Task: estimate the r2SCAN result for Ca2RuIn [Immm, #71].
Answer: average volume per atom 29 A^3/atom

Q: What does r²SCANh give for Rh2WO6 [Pnma, #62]?
A: The average volume per atom is 12 A^3/atom.

Task: estimate the r²SCAN+rVV10 result for Au2UTe6 [Cmcm, #63].
Answer: average volume per atom 29 A^3/atom

Task: estimate the r²SCAN+rVV10 result for V3Tc3MnRu [R3m, #160].
Answer: average volume per atom 13 A^3/atom

Task: estimate the r²SCAN0 result for BaV2F12 [Fd-3, #203].
Answer: average volume per atom 35 A^3/atom

Q: What does r2SCAN give for La3Y2Si5 [Amm2, #38]?
A: The average volume per atom is 24 A^3/atom.

Q: What does r2SCAN give for YNi2 [P6_3/mmc, #194]?
A: The average volume per atom is 15 A^3/atom.
Experimentally, YNi2 (Fd-3m) has a volume of 15.04 Å³/atom (diffraction).

Q: What does r²SCAN+U give for NiIn3O6 [P-31m, #162]?
A: The average volume per atom is 13 A^3/atom.

Q: What does r2SCAN give for NdMn2Si2 [I4/mmm, #139]?
A: The average volume per atom is 18 A^3/atom.
In experiments on NdMn2Si2 (I4/mmm), the volume is 16.80 Å³/atom (diffraction).

Q: What does r2SCAN give for Na14(Se3)(PO4)4 [P1, #1]?
A: The average volume per atom is 14 A^3/atom.

Q: What does r²SCAN+U give for FeVO4 [Pc]?
A: The average volume per atom is 10 A^3/atom.
In the lab, FeVO4 (Cmcm) shows a volume of 11.86 Å³/atom (diffraction).

Task: estimate the vdW-DF3-opt2 result for GeTeSe [P2_1/m, #11].
Answer: average volume per atom 27 A^3/atom

Q: What does r2SCAN give for InThMo2N5 [P21/m]?
A: The average volume per atom is 13 A^3/atom.

Task: estimate the r²SCANh result for Ti2TaO2N3 [Cmcm, #63].
Answer: average volume per atom 12 A^3/atom

Task: estimate the r2SCAN result for TlScTe2 [R-3m, #166].
Answer: average volume per atom 32 A^3/atom

Q: What does r²SCAN+rVV10 give for RhVS4 [P4_1, #76]?
A: The average volume per atom is 18 A^3/atom.